Computed values

crystal & space group & case & functional & remark & net magnetization [μ_B/atom] & measured \\
\hline
UCd & P4/mmm, No. 123 & - & DFT-HSE06 & doubtful: it relaxed to a cell whose proportions differ from the given one's by over 8% & 1.6 & - \\
MnSe (manganese(II) selenide) & P-3m1, No. 164 & ε_biax = +2% in the (0001) plane & TPSSh & - & 0.0 & - \\
RaSrCaFeS6 & F-43m, No. 216 & in the ferromagnetic phase & DFT-HSE06 & - & 0.3 & - \\
YRu2Hg3 & P6/mmm, No. 191 & at the lattice parameters of YRu2Zn3 & rev-vdW-DF2 & - & 0.1 & - \\
MnTiVSe4 & Cm, No. 8 & uudd state & DFT-PBEsol & - & 0.0 & - \\
NbCo3NiAg & R3m, No. 160 & - & optPBE-vdW & - & 0.3 & - \\
Mn4SnC2As & P-6m2, No. 187 & at the lattice parameters of Mn4GeC2As & DFT-HSE06 & - & 1.7 & - \\
MnGe4 & Fmmm, No. 69 & - & MVS & - & 0.0 & - \\
FeTe5 & Cmmm, No. 65 & - & DFT-PBEsol & - & 0.3 & - \\
B20 CrGe & P213 & spins parallel & DFT-PBEsol & - & 0.3 & - \\
GdPd2Si2 & I4/mmm, No. 139 & - & DFT-PBEsol & - & 1.4 & - \\
IrNi3Co6Al2 & P3m1, No. 156 & - & DFT-PBEsol & - & 0.8 & - \\
USbBi & P4/nmm & - & DFT-r2SCAN & doubtful: the cells may be in different spin or electronic states, so their differences needn't come from the stated change & 0.7 & - \\
PrAlH6 & R-3m, No. 166 & - & DFT-PBEsol & - & 0.2 & - \\
Ruddlesden–Popper Sr3V2O7 & - & under uniaxial strain of +2.4% in the [100] direction & DFT-r2SCAN & - & 0.2 & - \\
Hf2FeAl & P4/mmm, No. 123 & magnetic moments in a 120° spiral & AM05 & - & 0.0 & - \\
Mn2N (dimanganese nitride) & Pnnm, No. 58 & - & WC & - & 1.4 & - \\
PuIn2 & Cmmm & +2.25% biaxial strain in the (100) plane, other dimensions held & optB86b-vdW & not the ground state & 0.0 & - \\
Ca3CePd4 & P4/mmm, No. 123 & - & PBEsol+SOC & - & 0.1 & - \\
rutile molybdenum(IV) oxide & P42/mnm, No. 136 & ε_biax = -1.5% in the (110) plane & DFT-PBEsol & - & 0.3 & - \\
CsVAs2O7 & C2 & - & CAM-B3LYP & - & 0.2 & - \\
TaRuCoCu & Pmmm, No. 47 & - & DFT-PBEsol & - & 0.1 & - \\
Ti4NbCo5 & P4/mmm, No. 123 & under an applied pressure of 12 GPa & rMS-RPBEl & doubtful & 0.3 & - \\
CoNi5 & Cmmm & - & BEEF-vdW & - & 0.8 & - \\
FeCo3Pt & P21/m, No. 11 & ε_biax = +1.5% in the (001) plane & DFT-r2SCAN & - & 1.8 & - \\
tetragonal perovskite monostrontium ruthenate & I4/mcm, No. 140 & ε_biax = +2.4% in the (100) plane & DFT-r2SCAN & - & 0.4 & unstrained SrRuO3 (orthorhombic distorted perovskite (GdFeO3 type), Pnma): saturation moment per atom = 0.28 μB (high-field magnetization) \\
CaAu3Ni2 & P6/mmm, No. 191 & at the lattice parameters of BaAu3Ni2 & DFT-r2SCAN & - & 0.1 & - \\
Mn3Sn & P63/mmc, No. 194 & under an applied pressure of 4 GPa & DFT (LDA) & - & 1.1 & - \\
MnNb2Se6 & C2/m & - & rVV10 & not the ground state & 0.3 & - \\
CrCo7 & P4/mmm, No. 123 & ε_biax = -3% in the (001) plane & DFT-PBEsol & doubtful & 0.9 & - \\
CoNiCu9Al & P3m1, No. 156 & - & DFT-HSE06 & - & 0.2 & - \\
GdNi4In & F-43m, No. 216 & - & DFT-r2SCAN & - & 1.1 & saturation moment per atom = 1.15 μB (powder, 2 K, SQUID magnetometry) \\